First-principles data

crystal	symmetry	case	method	remark	V/N [A^3/atom]	measured
trigonal AgGa₂LiO₄	P3m1, trigonal	-	PET-OMAD-S+D3(BJ) (machine-learned potential)	-	12	-
CuAu-ordered GaInP₂	-	-	DFT (PBEsol)	-	23	-
tetragonal CoCu₃	I4/mmm, tetragonal	-	EAM (force field)	-	12	-
tetragonal Ba₂O₉SrTi₃	P4mm, tetragonal	under biaxial strain of -1.6% in the (001) plane	DFT (PBE)	-	13	-
chalcopyrite As₂SnZn	-	at 3 GPa	revPBE	-	26	As2SnZn (I-42d) at ambient pressure: volume = 25.04 Å³/atom (diffraction)
rhombohedral C₅Nb₃Ta₂	R-3m, rhombohedral	under biaxial strain of -1% in the (0001) plane	DFT (PBE)	-	11	-
monoclinic Cd₄HgS₆Zn	Cm, monoclinic	at 1 GPa	Stillinger-Weber (force field)	-	24	-
orthorhombic CrHfN₃Ti	Imm2, orthorhombic	-	PET-OMat-S (machine-learned potential)	-	10	-
tetragonal Hf₂O₇Pb₃	I4/mmm, tetragonal	at 1.5 GPa	r2SCAN meta-GGA	-	15	-
trigonal CSn₃	P3m1, trigonal	-	DFT-LDA	-	23	-
TiMo	Cmmm	at 12 GPa	EAM (force field)	doubtful: it relaxed to a cell whose proportions differ from the given one's by over 8%	16	-
eta-MgZn₂	P6₃/mmc, hexagonal	-	r2SCAN meta-GGA	-	16	volume = 16.23 Å³/atom (diffraction)